Simulation summary

Task: estimate the DFT-PBEsol result for In4P2BiSb in Pmm2, no. 25 (remark: without LO-TO splitting).
Answer: top zone-centre optical mode 286 cm^-1

Q: What does PBEsol+DMFT give for SrMg2NiF8 in P2/m, no. 10?
A: The largest lasting magnetic moment of any d shell in the paramagnetic regime is 1.936 μB and the max. d-shell μ_inst is 1.952 μB.

Q: What does DFT-r2SCAN give for NiIr7 in I4/mmm, no. 139 (same cell size and shape as NiCu7)?
A: The elastic constant C33 is 1234 GPa, the elastic constant C44 is 501.8 GPa, the Poisson's ratio (Hill) is 0.308, the polycrystalline longitudinal sound velocity is 7.348 km/s, the S-wave velocity of the polycrystalline material is 3.869 km/s and the elastic Debye temperature θD is 574.3 K.

Task: estimate the TASK result for Hf3TiSe5Te3 in P3m1, no. 156 (uniaxial strain ∥ [1-100]: +2.4%, transverse dimensions constant).
Answer: electronic DOS in a window of about ±0.4 eV centered on the Fermi energy 0.225 states/eV per atom

Q: What does DFT-PBEsol give for Co5CuTi6 in Cmmm, no. 65 ((100) biaxial strain, ε = +1%)?
A: The electronic DOS in a window of about ±0.4 eV centered on the Fermi energy is 1.130 states/eV per atom, the near-EF spin polarization is 9.97 %, the maximum site-projected spin moment is 0.747 μB, the ΔE vs. the undeformed cell is 1.883 meV per atom and the average in-plane stress (tensile positive) is 2.390 GPa.

Task: estimate the vdW-DF2 result for CdGaAsSe in R3m.
Answer: bulk modulus K 40 GPa

Task: estimate the DFT-r2SCAN result for a two-dimensional crystal of ZrSSe (remark: doubtful).
Answer: E_vac − E_CBM 5.62 eV

Task: estimate the DFT-PBEsol result for NbV4Rh in F-43m, no. 216 ([001] axis strained uniaxially by +1.5%).
Answer: electronic DOS in a window of about ±0.2 eV centered on the Fermi energy 1.264 states/eV per atom, ΔE vs. the undeformed cell 1.706 meV per atom and uniaxial normal stress (compression negative) 2.672 GPa

Task: estimate the MACE-MPA-0 (machine-learned potential) result for Sc5Fe4Pd in P4/mmm, no. 123 (remark: doubtful: it relaxed to a cell whose proportions differ from the given one's by over 8%).
Answer: elastic constant C44 37.05 GPa, Poisson's ratio (Hill) 0.334, polycrystalline longitudinal sound velocity 5.328 km/s, S-wave velocity of the polycrystalline material 2.660 km/s and elastic Debye temperature θD 352.5 K

Q: What does DFT-r2SCAN give for Ba2Ca2AsBiS in I4mm, no. 107?
A: The electron band mass is 0.26 m_0.

Q: What does DFT-r2SCAN give for Ti4Mn3Ru in Pmmm (on the lattice of V4Mn3Ru)?
A: The calculated energy band gap is 0.00 eV.

Q: What does r²SCAN+rVV10 give for PbHg4SeTe4 in Imm2, no. 44?
A: The electron band mass is 0.29 m_0.

When MgSiO3 (Pnma) is measured, the volume is 8.14 Å³/atom (298 K, diffraction).
Task: estimate the DFT-PBEsol result for bridgmanite (MgSiO3).
Answer: V/N 8.2 Å^3/atom

Q: What does DFT-PBEsol give for ZrIrCo in Imma, no. 74?
A: The electronic DOS in a window of about ±0.2 eV centered on the Fermi energy is 1.115 states/eV per atom.

Q: What does MACE-MPA-0 (machine-learned potential) give for Cr4NiGaS8 in F-43m?
A: The G_VRH is 36.09 GPa, the E_VRH is 92.60 GPa, the elastic constant C11 is 112.2 GPa, the elastic constant C12 is 50.55 GPa, the elastic constant C44 is 40.12 GPa and the Poisson's ratio (Hill) is 0.283.

Q: What does DFT-PBEsol give for HfZr2CrC4 in C2/m, no. 12?
A: The electronic DOS in a window of about ±0.2 eV centered on the Fermi energy is 0.376 states/eV per atom, the near-EF spin polarization is 44.52 % and the maximum site-projected spin moment is 1.491 μB.

Task: estimate the DFT-PBEsol result for In2Ga2N3As in P3m1, no. 156 ([0001] axis strained uniaxially by +1.6%).
Answer: V/N 16.1 Å^3/atom

Q: What does DFT-HSE06 give for Ni5AuIn2 in I4/mmm, no. 139 (same cell size and shape as CoNi5In2) (remark: doubtful: it relaxed to a cell whose proportions differ from the given one's by over 8%)?
A: The calculated energy band gap is 0.00 eV.

Q: What does DFT-r2SCAN give for CoMn in P4/mmm (on the lattice of IrMn) (remark: doubtful)?
A: The G_VRH is 43.38 GPa, the E_VRH is 106.9 GPa, the Poisson's ratio (Hill) is 0.232, the polycrystalline longitudinal sound velocity is 4.242 km/s, the S-wave velocity of the polycrystalline material is 2.505 km/s and the elastic Debye temperature θD is 345.5 K.

Q: What does DFT-PBEsol give for CdZn3S3Se in Cm (on the lattice of MgZn3S3Se)?
A: The elastic Debye temperature θD is 280.6 K.

Experimentally, unstrained NbAs (I41md) has a volume of 17.39 Å³/atom (diffraction).
Task: estimate the PET-OMat-S (machine-learned potential) result for NbAs in I41md, no. 109 ([110] axis strained uniaxially by -1.5%).
Answer: V/N 17.7 Å^3/atom

Q: What does DFT-r2SCAN give for HfZr3Co4Pd4In4 in P-43m, no. 215?
A: The electronic DOS in a window of about ±0.4 eV centered on the Fermi energy is 0.334 states/eV per atom, the near-EF spin polarization is 31.49 % and the maximum site-projected spin moment is 1.732 μB.

Q: What does PET-OMAD-S (machine-learned potential) give for Ca3Cu4In2 in C2/m, no. 12?
A: The bulk modulus K is 54 GPa.

Q: What does DFT-r2SCAN give for Co2NiPtAl4 in Pmm2, no. 25 (remark: doubtful)?
A: The G_VRH is 97.79 GPa, the E_VRH is 248.5 GPa, the Poisson's ratio (Hill) is 0.271, the polycrystalline longitudinal sound velocity is 6.223 km/s, the S-wave velocity of the polycrystalline material is 3.490 km/s and the elastic Debye temperature θD is 499.6 K.